{"formula": "Ni2Cu2Al3", "sg": "R3m", "xc": "r2SCAN meta-GGA", "length of lattice vector a [angstrom]": 2.693, "unit-cell edge length c [angstrom]": 42.30, "volumetric mass density [g cm⁻³]": 6.101, "mean nearest-neighbor separation [angstrom]": 2.474, "minimum atomic pair distance r_min [angstrom]": 2.407}
{"formula": "Rh3GeBi2", "sg": "Cm, no. 8", "case": "Pb dopant on a Bi site, on 1 of 12 sublattice sites", "xc": "r2SCAN meta-GGA", "length of lattice vector a [angstrom]": 6.770, "b-axis length [angstrom]": 11.69, "unit-cell edge length c [angstrom]": 5.752, "average distance from the impurity site to the 5 nearest atoms [angstrom]": 2.774, "change in average atomic volume [%]": -0.150}
{"formula": "1T-tantalum(IV) sulfide", "case": "Ru dopant on a Ta site, on 1 of 9 sublattice sites", "xc": "r2SCAN+rVV10", "length of lattice vector a [angstrom]": 3.366, "unit-cell edge length c [angstrom]": 5.963, "average distance from the impurity site to the 6 nearest atoms [angstrom]": 2.437, "change in average atomic volume [%]": 0.077}
{"formula": "orthorhombic KCNS", "xc": "DFT (PBEsol)", "length of lattice vector a [angstrom]": 6.661, "b-axis length [angstrom]": 6.570, "unit-cell edge length c [angstrom]": 7.495, "volumetric mass density [g cm⁻³]": 1.968, "mean nearest-neighbor separation [angstrom]": 1.734, "minimum atomic pair distance r_min [angstrom]": 1.193, "experiment": "a = 6.66, b = 6.635, c = 7.58 Å (diffraction, on the paper's own axes), density = 1.89 g/cm³ (293 to 298 K)"}
{"formula": "CuAl2-type Ta2Ni", "case": "vanadium dopant on a Ni site, on 1 of 8 sublattice sites", "xc": "r2SCAN meta-GGA", "length of lattice vector a [angstrom]": 6.208, "unit-cell edge length c [angstrom]": 4.869, "average distance from the impurity site to the 10 nearest atoms [angstrom]": 2.630, "change in average atomic volume [%]": 1.155}
{"formula": "RhPt9Ni2", "sg": "P4/mmm, no. 123", "case": "Cu dopant on a Ni site, on 1 of 8 sublattice sites", "xc": "r2SCAN meta-GGA", "length of lattice vector a [angstrom]": 3.873, "unit-cell edge length c [angstrom]": 11.63, "average distance from the impurity site to the 12 nearest atoms [angstrom]": 2.736, "change in average atomic volume [%]": 0.105}
{"formula": "Sc3P", "sg": "Pnma, no. 62", "xc": "r2SCAN meta-GGA", "length of lattice vector a [angstrom]": 6.788, "b-axis length [angstrom]": 8.437, "unit-cell edge length c [angstrom]": 5.766}
{"formula": "silver tetrathioarsenate", "sg": "Pmn2_1, no. 31", "xc": "HSE06 hybrid DFT", "length of lattice vector a [angstrom]": 7.920, "b-axis length [angstrom]": 6.992, "unit-cell edge length c [angstrom]": 6.661, "experiment": "a = 7.801, b = 6.973, c = 6.567 Å (diffraction, on the paper's own axes)"}
{"formula": "Na3LaCl6", "sg": "R-3, no. 148", "xc": "HSE06 hybrid DFT", "length of lattice vector a [angstrom]": 7.085, "unit-cell edge length c [angstrom]": 19.97, "volumetric mass density [g cm⁻³]": 2.413, "mean nearest-neighbor separation [angstrom]": 2.773, "minimum atomic pair distance r_min [angstrom]": 2.761}
{"formula": "TiW2", "sg": "Fd-3m, no. 227", "case": "Zr dopant on a Ti site, on 1 of 8 sublattice sites", "xc": "r2SCAN meta-GGA", "length of lattice vector a [angstrom]": 7.473, "average distance from the impurity site to the 16 nearest atoms [angstrom]": 3.149, "change in average atomic volume [%]": 0.998}
{"formula": "LaFeIrSi2", "sg": "I-4m2, no. 119", "case": "Ca dopant on a La site, on 1 of 5 sublattice sites", "xc": "r2SCAN meta-GGA", "length of lattice vector a [angstrom]": 4.088, "unit-cell edge length c [angstrom]": 10.09, "average distance from the impurity site to the 16 nearest atoms [angstrom]": 3.218, "change in average atomic volume [%]": -1.103}
{"formula": "Fe2TlS2", "sg": "I4/mmm", "xc": "r2SCAN meta-GGA", "length of lattice vector a [angstrom]": 3.652, "unit-cell edge length c [angstrom]": 13.05, "experiment": "a = 3.755, c = 13.35 Å (X-ray diffraction)"}
{"formula": "Zr2TiMoC4", "sg": "R3m, no. 160", "case": "P dopant on a C site (next to 3 Mo and 3 Zr), on 1 of 16 sublattice sites", "xc": "r2SCAN meta-GGA", "length of lattice vector a [angstrom]": 3.247, "unit-cell edge length c [angstrom]": 31.42, "change in average atomic volume [%]": 3.296}
{"formula": "RbIF", "sg": "Fmmm, no. 69", "xc": "HSE06 hybrid DFT", "length of lattice vector a [angstrom]": 4.220, "unit-cell edge length c [angstrom]": 21.01, "volumetric mass density [g cm⁻³]": 4.108, "mean nearest-neighbor separation [angstrom]": 2.668, "average distance between I and its 2 nearest neighbours [angstrom]": 2.669}
{"formula": "In3Bi3S8", "sg": "R-3m, no. 166", "case": "Pb dopant on an In site (6-fold site), on 1 of 6 sublattice sites", "xc": "r2SCAN meta-GGA", "length of lattice vector a [angstrom]": 8.158, "unit-cell edge length c [angstrom]": 19.83, "average distance from the impurity site to the 6 nearest atoms [angstrom]": 2.956, "change in average atomic volume [%]": 1.372}
{"formula": "HfTi2N3", "sg": "P-1, no. 2", "xc": "r2SCAN meta-GGA", "length of lattice vector a [angstrom]": 3.077, "b-axis length [angstrom]": 5.341, "unit-cell edge length c [angstrom]": 8.105}
{"formula": "Hf2CoNi", "sg": "P4/mmm, no. 123", "case": "Ti dopant on a Hf site, on 1 of 16 sublattice sites", "xc": "r2SCAN meta-GGA", "length of lattice vector a [angstrom]": 4.443, "unit-cell edge length c [angstrom]": 3.120, "average distance from the impurity site to the 8 nearest atoms [angstrom]": 2.598, "change in average atomic volume [%]": -0.931}
{"formula": "FePt4Ni7", "sg": "P-1, no. 2", "xc": "r2SCAN meta-GGA", "length of lattice vector a [angstrom]": 5.195, "b-axis length [angstrom]": 5.792, "unit-cell edge length c [angstrom]": 5.800, "volumetric mass density [g cm⁻³]": 13.87, "mean nearest-neighbor separation [angstrom]": 2.519, "minimum atomic pair distance r_min [angstrom]": 2.508}
{"formula": "Ti5MoCo4", "sg": "P4/mmm, no. 123", "case": "Hf dopant on a Ti site (site 2 of 3), on 1 of 20 sublattice sites", "xc": "r2SCAN meta-GGA", "length of lattice vector a [angstrom]": 3.039, "unit-cell edge length c [angstrom]": 14.70, "average distance from the impurity site to the 14 nearest atoms [angstrom]": 2.793, "change in average atomic volume [%]": 0.948}
{"formula": "Ta5NbRh2", "sg": "P-4m2, no. 115", "xc": "r2SCAN meta-GGA", "length of lattice vector a [angstrom]": 5.149, "unit-cell edge length c [angstrom]": 5.122}
{"formula": "Zr2Si", "sg": "I4/mcm", "case": "Mg substituting for Zr, 1 in 16", "xc": "r2SCAN meta-GGA", "length of lattice vector a [angstrom]": 6.626, "unit-cell edge length c [angstrom]": 5.299, "average distance from the impurity site to the 15 nearest atoms [angstrom]": 3.232, "change in average atomic volume [%]": -0.071}
{"formula": "trithorium tetranitride", "sg": "R-3m, no. 166", "xc": "HSE06 hybrid DFT", "length of lattice vector a [angstrom]": 3.856, "unit-cell edge length c [angstrom]": 27.39, "experiment": "a = 3.875, c = 27.39 Å"}
{"formula": "TaFeGe", "sg": "P63mc", "case": "Mo substituting for Ta, 1 in 12", "xc": "r2SCAN meta-GGA", "length of lattice vector a [angstrom]": 4.126, "unit-cell edge length c [angstrom]": 5.959, "average distance from the impurity site to the 14 nearest atoms [angstrom]": 2.841, "change in average atomic volume [%]": -0.361}
{"formula": "Ga2Al2NP3", "sg": "P3m1", "xc": "r2SCAN meta-GGA", "length of lattice vector a [angstrom]": 3.676, "unit-cell edge length c [angstrom]": 12.15}